{"formula": "Sn2Cd2SSe3", "sg": "Pm, #6", "case": "substitutional gallium on the cadmium site (next to 6 Se), Ga doping level: 12.5%", "xc": "SCAN", "D(E) averaged from about 0.4 eV below to about 0.4 eV above EF [states/eV per atom]": 0.145}
{"formula": "TiMoSSe3", "sg": "P3m1, #156", "xc": "GFN1-xTB (tight binding)", "remark": "doubtful: it relaxed to a cell whose proportions differ from the given one's by over 8%", "D(E) averaged from about 0.4 eV below to about 0.4 eV above EF [states/eV per atom]": 0.483}
{"formula": "WSiGe", "sg": "Cmmm", "case": "Sn substituting for Ge, 12.5% Sn", "xc": "PBE", "D(E) averaged from about 0.4 eV below to about 0.4 eV above EF [states/eV per atom]": 0.199}
{"formula": "ordered Hf0.25Ti0.75Si2", "sg": "C2, #5", "case": "substitutional germanium on the silicon site (next to 2 Hf, 6 Si and 4 Ti), site fraction 1/24", "xc": "r2SCAN", "D(E) averaged from about 0.4 eV below to about 0.4 eV above EF [states/eV per atom]": 0.257}
{"formula": "TaSi2", "sg": "P3_212, #153", "case": "neutral oxygen interstitial, supercell of 27 atoms", "xc": "optB88-vdW", "D(E) averaged from about 0.4 eV below to about 0.4 eV above EF [states/eV per atom]": 0.281}
{"formula": "full-Heusler Co2FeAl", "xc": "LDA", "D(E) averaged from about 0.4 eV below to about 0.4 eV above EF [states/eV per atom]": 0.579, "maximum local spin moment [Bohr magnetons]": 2.613, "experiment": "CoFe0.5Al0.5 (Pm-3m): ordered moment = 2.68 μB (film, 10 nm, for Fe, 300 K, XMCD sum rules)"}
{"formula": "SnSi2Ge3", "sg": "P3m1, #156", "case": "substitutional antimony on the germanium site (next to 1 Ge and 3 Sn), site fraction 1/12", "xc": "r2SCAN", "remark": "doubtful", "D(E) averaged from about 0.4 eV below to about 0.4 eV above EF [states/eV per atom]": 0.165}
{"formula": "TiSnS2Se2", "sg": "P3m1, #156", "xc": "optB88-vdW", "D(E) averaged from about 0.4 eV below to about 0.4 eV above EF [states/eV per atom]": 0.161}
{"formula": "L12 PdAu3", "sg": "Pm-3m", "case": "neutral Pd interstitial, 32-atom cell", "xc": "PBE", "D(E) averaged from about 0.4 eV below to about 0.4 eV above EF [states/eV per atom]": 0.404}
{"formula": "Si-II", "case": "(001) surface plane, 4.0 Å slab", "xc": "r2SCAN", "D(E) averaged from about 0.4 eV below to about 0.4 eV above EF [states/eV per atom]": 0.418}
{"formula": "Mg2AgAu", "sg": "P4/mmm", "xc": "r2SCAN", "D(E) averaged from about 0.4 eV below to about 0.4 eV above EF [states/eV per atom]": 0.274}
{"formula": "RuIr", "sg": "P-6m2, #187", "case": "substitutional iron on the ruthenium site, Fe doping level: 12.5%", "xc": "PBEsol", "D(E) averaged from about 0.4 eV below to about 0.4 eV above EF [states/eV per atom]": 0.951, "spin polarization near the Fermi level [%]": 4.58, "total magnetization of the cell [Bohr magnetons]": 2.387, "maximum local spin moment [Bohr magnetons]": 2.277}
{"formula": "NaSn2As2", "sg": "R-3m", "xc": "PBE", "D(E) averaged from about 0.4 eV below to about 0.4 eV above EF [states/eV per atom]": 0.284}
{"formula": "LiRuZn2", "sg": "Fm-3m, #225", "case": "neutral vacant zinc site, supercell of 32 atoms", "xc": "PBE", "D(E) averaged from about 0.4 eV below to about 0.4 eV above EF [states/eV per atom]": 0.601}
{"formula": "Sn2Ge3Si7", "sg": "P3m1, #156", "case": "neutral germanium-on-silicon antisite (site 7 of 7), supercell of 36 atoms", "xc": "PBEsol", "D(E) averaged from about 0.4 eV below to about 0.4 eV above EF [states/eV per atom]": 0.129}
{"formula": "Nb2WMoSe8", "sg": "Pmm2, #25", "xc": "rev-vdW-DF2", "D(E) averaged from about 0.4 eV below to about 0.4 eV above EF [states/eV per atom]": 0.429}
{"formula": "ordered Hf0.5Zr0.5", "sg": "P-3m1, #164", "xc": "LDA", "D(E) averaged from about 0.4 eV below to about 0.4 eV above EF [states/eV per atom]": 0.986}
{"formula": "RuIrCo", "sg": "P3m1, #156", "xc": "r2SCAN", "D(E) averaged from about 0.4 eV below to about 0.4 eV above EF [states/eV per atom]": 1.027, "spin polarization near the Fermi level [%]": -21.57, "maximum local spin moment [Bohr magnetons]": 1.811}
{"formula": "BeTiNi2", "sg": "P4/mmm, #123", "case": "substitutional tungsten on the titanium site, W doping level: 12.5%", "xc": "revPBE", "D(E) averaged from about 0.4 eV below to about 0.4 eV above EF [states/eV per atom]": 0.630}
{"formula": "TaW2", "sg": "Fmmm", "xc": "r2SCAN", "D(E) averaged from about 0.4 eV below to about 0.4 eV above EF [states/eV per atom]": 0.464}
{"formula": "Au3Li", "sg": "Pm-3m", "case": "Pd substituting for Li, 25% Pd", "xc": "PBE", "D(E) averaged from about 0.4 eV below to about 0.4 eV above EF [states/eV per atom]": 0.291}
{"formula": "Ru3RhCo2Al6", "sg": "Cmmm, #65", "xc": "WC", "D(E) averaged from about 0.4 eV below to about 0.4 eV above EF [states/eV per atom]": 0.611}
{"formula": "PtCoO2 delafossite", "case": "-2.25% biaxial strain in the (0001) plane, indexed on the ordered cell", "xc": "SCAN", "D(E) averaged from about 0.4 eV below to about 0.4 eV above EF [states/eV per atom]": 0.198}
{"formula": "Mg2AsH", "sg": "P4/mmm, #123", "case": "substitutional selenium on the arsenic site, site fraction 1/8", "xc": "PBE", "D(E) averaged from about 0.4 eV below to about 0.4 eV above EF [states/eV per atom]": 0.066}
{"formula": "ordered W0.8Mo0.2N", "sg": "P-6m2, #187", "xc": "TPSS", "D(E) averaged from about 0.4 eV below to about 0.4 eV above EF [states/eV per atom]": 0.551}
{"formula": "PdNiSi2", "sg": "P2_1/m, #11", "case": "substitutional gallium on the silicon site (8-fold site), Ga doping level: 25%", "xc": "r2SCAN", "D(E) averaged from about 0.4 eV below to about 0.4 eV above EF [states/eV per atom]": 0.248}
{"formula": "cubic PdSe2", "xc": "r2SCAN", "D(E) averaged from about 0.4 eV below to about 0.4 eV above EF [states/eV per atom]": 0.554}
{"formula": "SrPbNb2O6", "sg": "P4/mmm, #123", "case": "substitutional indium on the lead site, site fraction 1/4", "xc": "PBE", "D(E) averaged from about 0.4 eV below to about 0.4 eV above EF [states/eV per atom]": 0.281}
{"formula": "Nb2W2Se5Te3", "sg": "P3m1, #156", "xc": "LDA", "D(E) averaged from about 0.4 eV below to about 0.4 eV above EF [states/eV per atom]": 0.428}
{"formula": "ordered Si0.5Sn0.5", "sg": "P3m1, #156", "xc": "LDA", "D(E) averaged from about 0.4 eV below to about 0.4 eV above EF [states/eV per atom]": 0.128}
{"formula": "Hf2TiCN2", "sg": "P3m1, #156", "case": "neutral vacant hafnium site (next to 6 N), supercell of 24 atoms", "xc": "PBE", "D(E) averaged from about 0.4 eV below to about 0.4 eV above EF [states/eV per atom]": 0.193}
{"formula": "Fe2CoNi2", "sg": "Imm2, #44", "xc": "PBEsol", "D(E) averaged from about 0.4 eV below to about 0.4 eV above EF [states/eV per atom]": 0.950, "spin polarization near the Fermi level [%]": -56.58, "maximum local spin moment [Bohr magnetons]": 2.640}